Formula & Space group & System & Functional & Remark & Result & expt. \\
\hline
RbPt$_2$Se$_3$ & R$\bar{3}$m & - & DFT-r2SCAN & - & lattice parameter a 7.431 Å; unit-cell parameter c 20.44 Å; volumetric mass density 7.265 g/cc; mean nearest-neighbour distance 2.633 Å & - \\
YLuNb$_2$O$_8$ & Cm & - & TPSSh & - & theoretical direct band gap 4.923 eV & - \\
Ti$_2$Pt$_2$S$_7$Te & Cm & - & DFT-r2SCAN & - & volume per atom 20.6 Å³ per atom & - \\
AgAuGa2Se4 & P2/m & - & MACE-MPA-0+D3(BJ) (machine-learned potential) & - & volume per atom 28.6 Å³ per atom & - \\
Ti$_2$VGeSi$_5$ & C2 & - & DFT-HSE06 & - & formation energy -0.51 eV per atom & - \\
TaZrMo$_2$P$_4$ & Pmm2 & - & DFT-r2SCAN & - & volumetric mass density 7.749 g/cc; mean nearest-neighbour distance 2.495 Å; lattice parameter a 3.323 Å; b-axis length 6.574 Å; unit-cell parameter c 5.768 Å; mean bond length between the Zr site and its 6 nearest neighbours 2.578 Å & - \\
ScCo$_2$In & Cmmm & - & DFT-r2SCAN & - & DOS near E$_F$ (about ±0.4 eV) 0.435 states/eV per atom & - \\
TaRuNiCu & Pmmm & - & DFT-HSE06 & - & elastic-constant Debye temperature T$_D$ 409.1 K & - \\
ScTa2Zn6 & P6/mmm & - & DFT-PBEsol & doubtful: differences from other cells or methods may come from unequal k-meshes, smearings or other settings & resistivity ρ at 300 K 57.7 μΩ cm & - \\
hcp V & - & - & GAM & - & volume per atom 13.9 Å³ per atom & V (Im-3m): volume 13.88 Å³/atom (diffraction) \\
InAl4BSb6 & P3m1 & - & DFT-PBEsol & - & B$_0$ 55 GPa & - \\
CaPd$_2$As$_3$P & Imm2 & - & DFT-PBEsol & - & formation energy -0.41 eV per atom & - \\
Heusler MnCo$_2$Ge & - & - & DFT-HSE06 & - & volume per atom 11.8 Å³ per atom & - \\
ZrMn2O6 & P-31m & - & MACE-MPA-0 (machine-learned potential) & not the ground state & volume per atom 10.9 Å³ per atom & - \\
NiSn & Cmcm & - & BEEF-vdW & - & formation energy -0.16 eV per atom & NiSn (phase not stated): formation enthalpy -62.7 kJ/mol (298 K) \\
Ta$_2$VCo$_2$Ni & C2/m & - & DFT-r2SCAN & - & formation energy -0.19 eV per atom & - \\
Ba$_2$Cd$_3$AgGe$_4$ & C222 & - & DFT-HSE06 & - & volume per atom 24.6 Å³ per atom & - \\
CaCl2-type RuO2 & Pnnm & - & MACE-MPA-0 (machine-learned potential) & - & formation energy -1.17 eV per atom & RuO2 (P42/mnm): formation enthalpy -1.05 eV/atom (298 K) \\
Cs2Ag2SeTe & P4mm & - & DFT-PBEsol & - & theoretical energy band gap 0.76 eV & - \\
Sr$_3$PdAs$_4$ & Immm & biaxially strained by +2.4% in the (001) plane & MACE-MPA-0 (machine-learned potential) & - & strain energy 6.723 meV per atom; mean in-plane normal stress in the tension-positive convention 1.613 GPa & - \\
CsInO$_2$ & R$\bar{3}$m & - & r2SCAN+D4 & - & electron band mass 0.31 m_e & - \\
Sr2Sc & I4/mmm & - & DFT (LDA) & without LO-TO splitting & top zone-centre optical mode 159 cm-1 & - \\
Rb$_2$PbZnF$_6$ & Fm$\bar{3}$m & under an applied pressure of 7.5 GPa & DFT-HSE06 & - & theoretical direct band gap 6.192 eV & - \\
Pb$_4$CdTeSe$_4$ & I4/m & - & DFT-HSE06 & - & electron band mass 0.20 m_e & - \\
VRu$_5$ & Cmmm & - & HISS & - & volume per atom 13.1 Å³ per atom & - \\
HfNbCN & I4$_1$md & - & mBEEF & - & DOS near E$_F$ (about ±0.2 eV) 0.268 states/eV per atom & - \\
Sn$_3$SiO$_8$ & Cmmm & - & DFT-r2SCAN & - & theoretical direct band gap 2.109 eV & - \\
SiP & P$\bar{3}$m1 & biaxially strained by +1% in the (0001) plane, cell otherwise fixed & HSE06+D3(BJ) & - & theoretical direct band gap 2.549 eV & unstrained SiP (Cmc21): band gap 1.71 eV \\
ZrV$_2$CuN & P4/mmm & - & DFT-PBEsol & - & DOS near E$_F$ (about ±0.2 eV) 0.680 states/eV per atom; Voigt–Reuss–Hill shear modulus 83.23 GPa; Young's modulus (Voigt–Reuss–Hill average) 219.6 GPa; elastic stiffness constant C$_{11}$ 370.2 GPa; elastic stiffness constant C$_{12}$ 186.8 GPa; elastic stiffness constant C$_{13}$ 74.05 GPa & - \\
Pt$_2$CuAl & I4/mmm & - & DFT-r2SCAN & - & resistivity ρ at 300 K 4.2 μΩ cm & - \\
HfCoCuAl & Pmm2 & cell parameters taken from TiCoCuAl & DFT-PBEsol & - & theoretical energy band gap 0.00 eV & - \\
HfZr$_2$TiO$_8$ & Pm & biaxially strained by +3% in the (001) plane, cell otherwise fixed & DFT-r2SCAN & - & min. optical phonon freq. at Γ (imag. as negative) -181.6 cm-1; orientationally averaged electronic relative permittivity ε$_r$,∞ 3.189; directionally averaged long-wavelength refractive index 1.786 & - \\